First-principles data

1. AlAs [P42/mnm]: WC calculated lowest direct band-gap energy E_dir 1.547 eV [measured: AlAs (zinc blende, F-43m): smallest direct gap = 3.03 eV (300 K)]
2. Sr2AuAs [Fm-3m], keeping the Ca2AuAs lattice: vdW-DF (remark: without LO-TO splitting) highest optical phonon frequency at Γ 151 1/cm
3. Zr6CO5 [P4/mmm]: SevenNet-l3i5 (machine-learned potential) V/N 13.3 Å³/atom
4. cubic Na3SbS4: DFT (PBEsol) V/N 22.4 Å³/atom [measured: Na3SbS4 (P-421c): volume = 23.39 Å³/atom (diffraction)]
5. Li2SiS3 [Cmc21]: SOGGA11 average ε_∞ 4.209, n_∞ (orientational average) 2.052
6. Ru2RhNiAl4 [Pmm2], -3% strain along the [100] axis, no transverse cell relaxation: HSE06 hybrid DFT calculated band-gap energy 0.00 eV
7. YSc2Al3N6 [P-3m1]: r2SCAN meta-GGA hole effective mass m_h* harmonically averaged over directions 0.450 m_e
8. SrPtAl2Si [I4mm]: DFT (PBEsol) ρ_0λ within the basal plane 12.74 10⁻¹⁶ Ω m², ρλ along the c-axis 18.35 10⁻¹⁶ Ω m², Poisson's ratio ν_H in the Hill approximation 0.273, aggregate compressional wave velocity V_P 5.037 km s⁻¹, transverse acoustic velocity v_T in polycrystalline form 2.814 km s⁻¹, Debye temperature derived from elastic moduli 347.6 K
9. LaBiAl2O6 [R3], under biaxial strain of +2% in the (0001) plane: HSE06+BSE index of refraction n at a wavelength of 589 nm accounting for electron-hole attraction 2.385
10. Y3SbTe2 [Immm]: MACE-MPA-0 (machine-learned potential) E_f -1.32 eV per atom
11. ordered BeZn1.5Cd0.5S2Te [P1]: r2SCAN meta-GGA (remark: doubtful) hole effective mass m_h* harmonically averaged over directions 0.502 m_e
12. ordered TaW0.5Mo0.5P2 [Amm2]: HSE06 hybrid DFT calculated band-gap energy 0.00 eV
13. Y3As2Bi [P-3m1]: HSE06 hybrid DFT bulk modulus K 73 GPa
14. B2Al4P5As [P3m1], under biaxial strain of +1.5% in the (0001) plane: N12 (remark: without LO-TO splitting) highest optical phonon frequency at Γ 707 1/cm
15. Ca2ScTaO6 [P4/mmm]: DFT-LDA V/N 12.5 Å³/atom
16. ScZr2Al [P4/mmm]: DFT-LDA Debye temperature derived from elastic moduli 346.0 K